crystal & symmetry & lab value & theory & remark & computed band gap [eV] \\
\hline
CsIrGe & P4/nmm & - & hybrid DFT (HSE06) & - & 0.00 \\
TaP$_4$S$_4$Cl$_5$ & P$\bar{1}$ & - & hybrid DFT (HSE06) & - & 2.54 \\
Ba2GaSe4 & P21/m & Ba2GaSe4 (P21/c): band gap = 1.63 eV (UV/vis/NIR diffuse reflectance) & hybrid DFT (HSE06) & - & 0.00 \\
Al$_2$Cr$_4$Se$_9$ & P$\bar{3}$c1 & - & hybrid DFT (HSE06) & - & 0.76 \\
AcPdTaO$_6$ & P$\bar{3}$1c & - & hybrid DFT (HSE06) & - & 3.48 \\
Ba$_2$CmO$_4$ & Pbam & - & hybrid DFT (HSE06) & - & 1.76 \\
La$_4$AuPTe$_2$ & P2/m & - & r2SCAN+rVV10 & - & 0.00 \\
TmDy2K3Se6 & #12 & - & hybrid DFT (HSE06) & 4f levels left out & 2.72 \\
PbTlNaCl6 & #163 & - & hybrid DFT (HSE06) & - & 3.08 \\
Th(SO4)(OH)2 & Pnma & - & hybrid DFT (HSE06) & - & 7.35 \\
TmHo2K3Se6 & #12 & - & hybrid DFT (HSE06) & 4f levels left out & 2.74 \\
Sc$_3$Mg & P4/mmm & - & DFT (r2SCAN) & - & 0.00 \\
CuAl2O4 & I41/amd & - & r2SCAN+U & - & 1.55 \\
C28H20Br2HgN8O2 & P-1 & - & r2SCAN+rVV10 & - & 1.83 \\
platinum diselenide (PtSe$_2$) & Pbca & PtSe2 (1T, P-3m1): band gap = 0.62 eV (film, bilayer, scanning tunneling spectroscopy) & hybrid DFT (HSE06) & - & 1.55 \\
zirconium sulfate (Zr(SO$_4$)$_2$) & Pnma & - & hybrid DFT (HSE06) & - & 5.49 \\